Q: What does PBE+D3(BJ) give for a free-standing 2D crystal of 1T'-molybdenum(IV) telluride (2 layers thick)?
A: The work function φ is 4.43 eV.
In the lab, MoTe2 (1T' (monoclinic), P21/m) shows a work function of 4.5 eV (film, UPS).

Q: What does r2SCAN meta-GGA give for the (110) surface of ZnPb in Pm-3m (15.5 Å film)?
A: The work function φ is 4.05 eV.

Q: What does DFT (PBEsol) give for the (11-20) surface of WTi3C4 in R-3m (7.6 Å film)?
A: The work function φ is 4.09 eV.

Task: estimate the DFT (PBEsol) result for a (001)-oriented slab of Co$_2$Pd (film thickness ~12 Å, {110}-oriented with respect to the parent cubic axes, Mn in place of the outermost Co).
Answer: work function φ 3.69 eV

Task: estimate the DFT (PBEsol) result for the (100) face of RhNiAs in P4/nmm (d$_{slab}$ = 12.4 Å).
Answer: work function φ 4.93 eV

Q: What does DFT (PBEsol) give for the (110) face of TiNiCuZn in P4mm (d$_{slab}$ = 8.6 Å)?
A: The work function φ is 4.34 eV.

Q: What does DFT (PBE) give for the (100) face of FeSbAs in Pmn2$_1$ (d$_{slab}$ = 6.1 Å) (remark: doubtful)?
A: The work function φ is 4.36 eV.

Q: What does DFT (PBE) give for a (100)-oriented slab of NaZnSb (sodium zinc antimonide) (thickness of about 9 Å, with substitution of the outermost Zn by Hg)?
A: The work function φ is 3.39 eV.